Task: estimate the PET-MAD-S 1.6 (machine-learned potential) result for Ag2CdSnS2Se2 (space group P1).
Answer: bulk modulus B_0 26 GPa

Q: What does r2SCAN give for ordered GeSe0.25Te0.75 (space group Cm) (biaxial ε_∥ = -3.6%, (001) plane) (remark: doubtful: this method may have relaxed the cell to another structure than the given one)?
A: The calculated energy band gap is 0.40 eV.

Task: estimate the LDA result for yttrium oxide iodide (space group R-3m) (biaxial ε_∥ = -2.4%, (0001) plane).
Answer: harmonic mean of the directional hole effective masses 0.595 m_e

Task: estimate the r2SCAN+rVV10 result for C10H10O4Te2 (space group P-1).
Answer: harmonic mean of the directional hole effective masses 1.282 m_e

Q: What does LDA give for Ga4AlAs5 (space group I-4) (+1.5% biaxial strain in the (001) plane)?
A: The mean atomic volume is 22.5 Å³ per atom.

Q: What does r2SCAN0 give for tetragonal BIT (at p = 5 GPa)?
A: The extinction coefficient at 589 nm is 0.000.

Task: estimate the PET-OMat-S (machine-learned potential) result for In2SnGeSe4 (space group P2/m).
Answer: bulk modulus B_0 48 GPa

Task: estimate the v2-sregTM result for TaWSi4 (space group P4/nmm).
Answer: DOS within ~0.4 eV of E_F 0.209 states/eV per atom

Q: What does PBEsol give for Hf2ReS3Se3 (space group Cm)?
A: The DOS within ~0.2 eV of E_F is 0.236 states/eV per atom.

Task: estimate the PBEsol result for ordered MnSi0.5Ge0.5 (space group P21).
Answer: E_form -0.36 eV/atom

Task: estimate the PET-OMat-S (machine-learned potential) result for Ba2HgAs2 (space group Cmc21) (-0.8% biaxial strain in the (001) plane).
Answer: mean atomic volume 33.5 Å³ per atom

Task: estimate the AM05 result for Be4FePb (space group F-43m).
Answer: bulk modulus B_0 131 GPa

Q: What does AM05 give for MgZrRuRh (space group P-42m) (remark: doubtful: it includes the strain energy of another functional's geometry)?
A: The energy relative to the ordered F-43m structure is 12.31 meV atom⁻¹.

Task: estimate the PET-OMat-S (machine-learned potential) result for Nb2CrN3 (space group I4/mmm).
Answer: wavenumber of the lowest-lying optical phonon at the Brillouin zone centre (negative if imaginary) -144.9 1/cm

Q: What does SG4 give for C2H8CdI2N4S2 (space group P21/c)?
A: The harmonic mean of the directional hole effective masses is 1.334 m_e.

Task: estimate the r2SCAN result for W3MoCu2Al10 (space group P4/mmm) (biaxially strained by +1% in the (001) plane, cell otherwise fixed) (remark: doubtful: the average over energy may be far from the value at the Fermi level itself, and can even change the other way).
Answer: DOS within ~0.4 eV of E_F 0.129 states/eV per atom

Task: estimate the PET-OMAD-S (machine-learned potential) result for YAsTe (space group Pnma) (+3% [001]/[100] shear strain) (remark: doubtful: the cells may differ in a second way, such as a distortion that only some of them made, so their differences needn't come from the stated change).
Answer: strain energy per atom 0.647 meV atom⁻¹ and tangential stress 0.745 GPa

Task: estimate the LDA result for potassium tetrathioarsenate (space group I-43m).
Answer: mean atomic volume 25.3 Å³ per atom

Task: estimate the HSE12 result for purple tungsten oxide (space group P2/m) (biaxial ε_∥ = +1.5%, (001) plane).
Answer: calculated energy band gap 0.00 eV

Task: estimate the HSE06 result for MnFe2Al4 (space group R-3m).
Answer: calculated energy band gap 0.00 eV

Q: What does r2SCAN give for AuSnSb (space group P3m1)?
A: The bulk modulus B_0 is 62 GPa.

Task: estimate the PBEsol result for Ba4TeSI2 (space group Imma).
Answer: E_form -1.77 eV/atom

Q: What does mBEEF give for Fe5CoNi4 (space group Cmmm)?
A: The total magnetic moment per atom is 1.82 μ_B/atom.

Q: What does PET-OMat-S (machine-learned potential) give for NiAu2Cu5 (space group Pmmm)?
A: The mean atomic volume is 13.4 Å³ per atom.

Q: What does r2SCAN give for Ni4In2SnSb (space group Pm)?
A: The density ρ is 9.099 g/cc, the average nearest-neighbor distance is 2.574 Å, the unit cell dimension a is 5.369 Å, the b is 3.972 Å, the c is 6.032 Å and the angle between the a and c axes of the conventional cell is 90.43 deg.

Q: What does r2SCAN give for ThCr2Si2-type BaRh2As2 (space group I4/mmm) (-1% strain applied along the [001] axis)?
A: The unit cell dimension a is 4.066 Å, the c is 12.90 Å, the density ρ is 7.677 g/cc, the average nearest-neighbor distance is 2.643 Å, the minimum first-shell coordination distance d_min of As is 2.447 Å and the maximum first-shell As–neighbour separation r_max is 2.447 Å.
Experiment gives unstrained BaRh2As2 (tetragonal ThCr2Si2 type, I4/mmm) a = 4.056, c = 12.797 Å (293 K, single crystal X-ray diffraction).

Q: What does PBEsol give for Co2PtNi (space group P4/mmm) (biaxial ε_∥ = -1.6%, (001) plane)?
A: The DOS within ~0.2 eV of E_F is 1.002 states/eV per atom, the Fermi-surface average of v_F is 3.395 10⁵ m/s, the spin polarization ratio near the Fermi energy is -59.93 %, the maximum site-projected spin moment is 1.749 Bohr magnetons, the strain energy per atom is 7.283 meV atom⁻¹ and the avg. in-plane stress (+ = tension) is -6.196 GPa.

Task: estimate the MACE-MPA-0+D3(BJ) (machine-learned potential) result for ordered AlP0.875As0.125 (space group Fmm2).
Answer: θ_D from elastic constants 498.1 K

Q: What does v2-sregTM give for AgNi2VS4 (space group P-42m) (biaxially strained by +2% in the (001) plane, cell otherwise fixed) (remark: doubtful: the average over energy may be far from the value at the Fermi level itself, and can even change the other way)?
A: The DOS within ~0.2 eV of E_F is 0.577 states/eV per atom.

Task: estimate the r2SCAN result for Ba2SrCu3As3 (space group R32) (-0.5% uniaxial strain along [11-20]).
Answer: unit cell dimension a 7.410 Å, c 27.46 Å, density ρ 5.953 g/cc, average nearest-neighbor distance 2.741 Å, minimum first-shell coordination distance d_min of As 2.432 Å and maximum first-shell As–neighbour separation r_max 2.485 Å

Task: estimate the PET-OMAD-S+D3(BJ) (machine-learned potential) result for GaAlTe2 (space group P-6m2).
Answer: E_form -0.24 eV/atom

Q: What does LDA (VWN) give for RuIr2Ge (space group Fm-3m)?
A: The total magnetic moment per atom is 0.30 μ_B/atom.